Simulation summary

Compound, Space group, measured, Functional, Atomic volume [Å^3/atom]
rock-salt PbSe, Fm-3m, "volume 28.45 Å³/atom (120 K, diffraction)", GGA-PBE, 30
ordered In0.5Ga0.5Sb, No. 156, -, PET-OMat-S (machine-learned potential), 33
B1 Co2 P1 W2, No. 31, -, GGA-PBEsol, 11
face-centered cubic Ti, -, Ti (P63/mmc): volume 17.66 Å³/atom (diffraction), GGA-PBEsol, 17
B3 N2 P1, No. 8, -, GGA-PBE, 10
BaZnO2, P3121, volume 16.84 Å³/atom (diffraction), PET-OMat-S (machine-learned potential), 18
C5 Hf2 Ti6, No. 166, -, SevenNet-l3i5 (machine-learned potential), 13
ordered Ga0.2Al0.8Sb, No. 160, -, r2SCAN meta-GGA, 29
In1 Tl1, No. 166, -, GGA-PBE, 29
ordered Mg0.5Zn0.5Se, No. 156, -, PET-MAD-S 1.6 (machine-learned potential), 25
Al2 As1 B2 N2 Sb1, No. 25, -, PBE+D3(BJ), 16
C3 Ta2 Zr1, No. 71, -, GGA-PBEsol, 11